Q: What does r2SCAN-L give for the titanium tantalum silicide TiTa₂Si₂ [P4/mbm, no. 127]?
A: The atomic volume is 15.4 Å³/atom.

Task: estimate the AM05 result for intermetallic TiIr₂Al [Fm3̄m, no. 225].
Answer: atomic volume 14.0 Å³/atom

Q: What does BEEF-vdW give for C11b Cr2Al [I4/mmm]?
A: The atomic volume is 12.6 Å³/atom.

Q: What does DFT (r2SCAN) give for Ga₅Sb₃Te₃ [Pmm2, no. 25]?
A: The atomic volume is 30.6 Å³/atom.

Q: What does DFT (r2SCAN) give for ordered Si₀.₇₅Sn₀.₂₅ [Pm3̄m, no. 221]?
A: The atomic volume is 18.1 Å³/atom.

Task: estimate the MACE-MPA-0 (machine-learned potential) result for intermetallic Ti₆PdSn₂ [P6̄2m, no. 189].
Answer: atomic volume 18.0 Å³/atom

Q: What does MACE-MPA-0+D3(BJ) (machine-learned potential) give for ordered SiSe₀.₅S₁.₅ [P2₁, no. 4]?
A: The atomic volume is 24.3 Å³/atom.

Q: What does PET-OMat-S (machine-learned potential) give for the copper niobium antimonide CuNb₂Sb₃ [P4̄m2, no. 115]?
A: The atomic volume is 20.1 Å³/atom.

Task: estimate the PET-OMat-S (machine-learned potential) result for Hf4PdAl [I422].
Answer: atomic volume 20.0 Å³/atom

Q: What does DFT (PBEsol) give for intermetallic MgNi₂Ga [P4/mmm, no. 123]?
A: The atomic volume is 12.5 Å³/atom.

Q: What does PET-MAD-S 1.6 (machine-learned potential) give for ordered AlP₀.₈As₀.₂ [Imm2, no. 44] (at 8 GPa)?
A: The atomic volume is 19.2 Å³/atom.

Q: What does hybrid DFT (HSE06) give for Mg3InN [Pm-3m]?
A: The atomic volume is 16.6 Å³/atom.

Q: What does r2SCAN+D4+SOC give for Sr₂Ca₂SbBiO [I4mm, no. 107] (+1% uniaxial strain along [001])?
A: The atomic volume is 28.1 Å³/atom.

Task: estimate the MACE-MPA-0 (machine-learned potential) result for Ni2ZnGe [Fm-3m].
Answer: atomic volume 12.4 Å³/atom

Task: estimate the SevenNet-0 (machine-learned potential) result for intermetallic Ir₃Ga₂Al [P4/mmm, no. 123] (+1.5% biaxial strain in the (001) plane).
Answer: atomic volume 14.3 Å³/atom

Task: estimate the DFT (r2SCAN) result for the niobium sulfide NbS [P6̄m2, no. 187] (+2% biaxial strain in the (10-10) plane).
Answer: atomic volume 16.0 Å³/atom
In experiments on unstrained NbS (P-6m2), the volume is 15.55 Å³/atom (diffraction).

Q: What does DFT (r2SCAN) give for ordered Ga₀.₅Al₀.₅N [R3m, no. 160] (+2% biaxial strain in the (0001) plane)?
A: The atomic volume is 11.3 Å³/atom.

Q: What does r2SCAN+rVV10 give for ordered Sc₀.₅In₀.₂₅Al₀.₂₅N [R3m, no. 160]?
A: The atomic volume is 10.9 Å³/atom.

Q: What does DFT (r2SCAN) give for antifluorite Li2Te [Fm-3m] (-0.5% biaxial strain in the (001) plane)?
A: The atomic volume is 22.9 Å³/atom.
As measured, unstrained Li2Te (Fm-3m) has a volume of 22.93 Å³/atom (diffraction).

Q: What does DFT (r2SCAN) give for the strontium iridium aluminum silicide SrIrAl₄Si₂ [P4/mmm, no. 123]?
A: The atomic volume is 18.5 Å³/atom.

Task: estimate the vdW-DF2 result for CoNiGeSi3 [R3m] (+0.8% uniaxial strain along [0001]).
Answer: atomic volume 14.9 Å³/atom

Q: What does PET-OMat-S (machine-learned potential) give for BeTe [F-43m] (-2.25% uniaxial strain along [110])?
A: The atomic volume is 22.4 Å³/atom.

Task: estimate the hybrid DFT (HSE06) result for the lanthanum gold arsenide LaAuAs [P6₃/mmc, no. 194].
Answer: atomic volume 23.8 Å³/atom

Task: estimate the DFT (PBEsol) result for NiPb4 [Fmmm].
Answer: atomic volume 26.8 Å³/atom